Calculated properties

Calculations on C4H14Na2O9S4 (space group Pc, No. 7) with r²SCAN+rVV10 yield an electron mass (at 2° from c) of 9.7 m_e and an electron mass (along b) of 32 m_e.

Calculations on Tl3Mn2VF9 (space group P-3m1) with r²SCAN+U yield an electron mass (in the ab plane) of 0.48 m_e and an electron mass (along c) of 0.47 m_e.

With r²SCAN, we obtain for La8Co3Au2 (space group C2/m, No. 12) a states at Fermi level with spin-orbit coupling of 0.96 per eV per atom.

With r²SCAN+SOC, we obtain for PbLaInCl6 (space group P-31c) a valence spin splitting of 0.00 meV, a valence spin splitting coefficient α of 0.00 eV Å, a conduction spin splitting of 0.00 meV and a conduction spin splitting coefficient α of 0.00 eV Å.

Calculations on YCo2Al10 (space group Cmcm, No. 63) with r²SCAN yield a mean Bader basin volume (Y) of 15.4 Å³, a mean Bader basin volume (Co) of 26.1 Å³ and a mean Bader basin volume (Al) of 13.0 Å³.

With r²SCAN, we obtain for Hf2TaRu5Si2 (space group P4/mbm, No. 127) a nearest neighbours (Ru–Si) of 2.36 Å, a nearest neighbours (Ta–Ru) of 2.69 Å and a nearest neighbours (Hf–Si) of 2.75 Å.

Calculations on La2Pd4GaSn (space group P-3m1, No. 164) with r²SCAN yield a states at the Fermi level of 0.58 per eV per atom.

Calculations on 3R-MoSeS (space group R3m) with r²SCAN+rVV10 shifted to the HSE06 gap yield a refractive index at 589 nm (across c) of 4.97 and a refractive index at 589 nm (along c) of 3.33.

With r²SCAN, we obtain for LaCoC (space group P21/c) a volume of 15.6 Å³/atom.

Calculations on Ac2CuRuO6 (space group I4/m, No. 87) with r²SCAN yield a volume of 12.9 Å³/atom.

Calculations on Y4PtSe3 (space group I4/mmm, No. 139) with r²SCAN yield a shear modulus of 37.7 GPa, a Young's modulus of 96.7 GPa, a Poisson ratio of 0.28, a density of 6.72 g/cm³, a hydrostatic bulk modulus of 74.6 GPa and a universal anisotropy index of 0.83.

With r²SCAN, we obtain for SrAg5Al2 (space group Immm, No. 71) a shear modulus of 20.6 GPa, a Young's modulus of 56.1 GPa, a Poisson ratio of 0.36, a density of 6.87 g/cm³, a hydrostatic bulk modulus of 64.8 GPa and a universal anisotropy index of 0.74.

With r²SCAN, we obtain for Ca3Cu3(PO4)4 (space group P2_1/c, No. 14) a volume of 12.2 Å³/atom. As measured, Ca3Cu3(PO4)4 (P21/c) has a volume of 12.26 Å³/atom (diffraction).

With r²SCAN, we obtain for BaMgPd2 (space group R-3m, No. 166) a quadrupole coupling size (Mg) of 12.7 MHz, a highest NQR line (Mg) of 3.82 MHz, a field gradient Vzz (Pd) of 7.14 ×10²¹ V/m², a field gradient's asymmetry (Pd) of 0.00, a quadrupole coupling size (Pd) of 114 MHz and a highest NQR line (Pd) of 34.2 MHz.

With r²SCAN+rVV10, we obtain for C12H9BBr6MoN4O2 (space group P-1, No. 2) a field gradient Vzz (Mo) of -10.8 ×10²¹ V/m², a field gradient's asymmetry (Mo) of 0.27, a quadrupole coupling size (Mo) of 5.74 MHz, a highest NQR line (Mo) of 1.70 MHz, a field gradient Vzz (B) of -1.69 ×10²¹ V/m² and a field gradient's asymmetry (B) of 0.50.

With r²SCAN, we obtain for RhPt6Zn (space group P4/mmm, No. 123) a unscreened plasma energy of free electrons of 5.86 eV, a least unscreened plasma energy over polarisations of 5.78 eV, a plasmonic quality −ε1/ε2 at 633 nm of 0.80, a sunlight absorbed by an opaque piece of 26 %, a daylight through a 10 nm film of 18 % and a width of hyperbolic range of 0.00 eV.